Computed values

crystal  space group  system  method  remark  result  experiment
TaW3Se5Te3  P3m1  neutral Te-site vacancy (site 1 of 3), 48-atom cell  r²SCAN  doubtful: the cells may differ in a second way, such as a distortion that only some of them made, so their differences needn't come from the stated change  DOS near EF (about ±0.4 eV) 0.272 states/eV per atom  -
Ru7Ir3  P-6m2  Cu substitutional on Ru (site 1 of 4), 14.3% Cu  GGA-PBEsol  -  DOS near EF (about ±0.4 eV) 0.902 states/eV per atom  -
Sr2Ag5Ga3  P-4m2  -  GGA-PBEsol  -  DOS near EF (about ±0.4 eV) 0.362 states/eV per atom  -
LuPdSn  P31m  neutral Lu interstitial, 27-atom cell  GGA-PBEsol  -  DOS near EF (about ±0.4 eV) 0.399 states/eV per atom  -
Ca2Zn2In  P4/mbm  Al substitutional on In, 1 in 6  LDA  -  DOS near EF (about ±0.4 eV) 0.607 states/eV per atom  -
ordered CaGa0.5Al0.5  Cmcm  -  AM05  -  DOS near EF (about ±0.4 eV) 0.618 states/eV per atom  -
LaPdGeN  P4/nmm  -  GGA-PBEsol  -  DOS near EF (about ±0.4 eV) 0.372 states/eV per atom  -
La2Pd3Zn6  P31m  neutral Zn interstitial, 33-atom cell  r²SCAN  -  DOS near EF (about ±0.4 eV) 0.447 states/eV per atom  -
Ba5Pd2Bi  Fmmm  -  GGA-PBEsol  -  DOS near EF (about ±0.4 eV) 0.828 states/eV per atom  -
ordered TaW0.5Mo0.5C2  P3m1  Nb substitutional on Ta (site 1 of 2), 1 in 8  HSEsol  -  DOS near EF (about ±0.4 eV) 0.354 states/eV per atom  -
Ba2PtCu  R3m  -  r2SCAN+SOC  -  DOS near EF (about ±0.4 eV) 0.702 states/eV per atom  -
La7Bi3N2  I4/mmm  -  HISS  -  DOS near EF (about ±0.4 eV) 0.602 states/eV per atom  -
MgHfZn2  Fm-3m  Au substitutional on Zn, 1 in 16  HISS  -  DOS near EF (about ±0.4 eV) 0.244 states/eV per atom  -
Li2HgHF6  C2/m  neutral Li-site vacancy, 30-atom cell  LDA  -  DOS near EF (about ±0.4 eV) 0.240 states/eV per atom  -
TaSi3Ge4  P-43m  -  SCAN  -  DOS near EF (about ±0.4 eV) 0.476 states/eV per atom  -
Ni3In  P6_3/mmc  -  SOGGA  -  DOS near EF (about ±0.4 eV) 1.182 states/eV per atom; spin polarization near EF -18.67 %; maximum spin magnetic moment on a single atom 0.170 Bohr magnetons  -
TaSnS4  P2_1/m  -  HSE06+D3(BJ)  -  DOS near EF (about ±0.4 eV) 0.189 states/eV per atom  -
Sc2Pt4ZnSi3  P-4m2  neutral Pt interstitial, 30-atom cell  GGA-PBEsol  -  DOS near EF (about ±0.4 eV) 0.558 states/eV per atom  -
SrAu4Zn6  P-6m2  -  vdW-DF-cx  -  DOS near EF (about ±0.4 eV) 0.363 states/eV per atom  -
DyCuSb2  P4/nmm  neutral Cu-on-Sb antisite (8-fold site), 32-atom cell  GGA-PBEsol  -  DOS near EF (about ±0.4 eV) 1.318 states/eV per atom; spin polarization near EF -74.08 %; M_tot per cell 37.36 Bohr magnetons; maximum spin magnetic moment on a single atom 4.661 Bohr magnetons  -
BaZnSn  Cmc2_1  -  BEEF-vdW  -  DOS near EF (about ±0.4 eV) 0.371 states/eV per atom  -
La9In3N2  P-3m1  neutral La interstitial, 28-atom cell  HSE06  -  DOS near EF (about ±0.4 eV) 0.637 states/eV per atom  -
TiNbW2N4  Amm2  neutral N interstitial, 24-atom cell  r2SCAN+SOC  -  DOS near EF (about ±0.4 eV) 0.221 states/eV per atom  -
NiCu3Al2  P3m1  Si substitutional on Al (site 3 of 4), 25% Si  r2SCAN+rVV10  doubtful: the cells may be in different spin or electronic states, so their differences needn't come from the stated change  DOS near EF (about ±0.4 eV) 0.473 states/eV per atom; M_tot per cell 0.495 Bohr magnetons  -
Nb2S  C2/m  Se substitutional on S (site 1 of 2), 1 in 12  OFR2  -  DOS near EF (about ±0.4 eV) 0.577 states/eV per atom  -
Sc3FeIn3Ge2  P31m  -  r2SCAN+rVV10  -  DOS near EF (about ±0.4 eV) 0.387 states/eV per atom  -
IrO2  P42/mnm  Se substituting for Ir, 25% Se  r²SCAN  -  DOS near EF (about ±0.4 eV) 0.443 states/eV per atom  -
LaGa2Al2  I4/mmm  Ba substitutional on La, 1 in 9  GGA-PBEsol  -  DOS near EF (about ±0.4 eV) 0.436 states/eV per atom  -
cubic chromium nitride  -  -  optB86b-vdW  not the ground state  DOS near EF (about ±0.4 eV) 1.001 states/eV per atom; spin polarization near EF 49.51 %; maximum spin magnetic moment on a single atom 1.981 Bohr magnetons  ordered moment 2.4 μB (for Cr, in the orthorhombic phase below the Néel point, by neutron diffraction)
LaScAl4  F-43m  -  WC  -  DOS near EF (about ±0.4 eV) 0.619 states/eV per atom  -
InSn2Se4  I-42d  -  r²SCAN  -  DOS near EF (about ±0.4 eV) 0.263 states/eV per atom  -
ordered ScPt5Sb0.5As0.5  I4/mmm  -  HSEsol  doubtful: the average over energy may be far from the value at the Fermi level itself, and can even change the other way  DOS near EF (about ±0.4 eV) 0.147 states/eV per atom  -